A selenium dopant on a sulfur site in zincblende mercury sulfide (1 of 16 replaced) was studied in GGA-PBEsol, where its length of lattice vector a equals 5.899 Å, its average bond length at the dopant site (4 nearest neighbors) equals 2.643 Å and its change in average atomic volume equals 0.803 %.
Within GGA-PBEsol, distrontium cuprate (Immm) is found to have a length of lattice vector a of 3.484 Å, a unit-cell parameter b of 3.915 Å, a unit cell dimension c of 12.48 Å, a ρ of 5.594 g/cc, a mean nearest-neighbour distance of 2.117 Å and a minimum distance between any two atoms of 1.931 Å. When it is measured, a = 3.496 Å (X-ray powder diffraction, on the paper's own axes).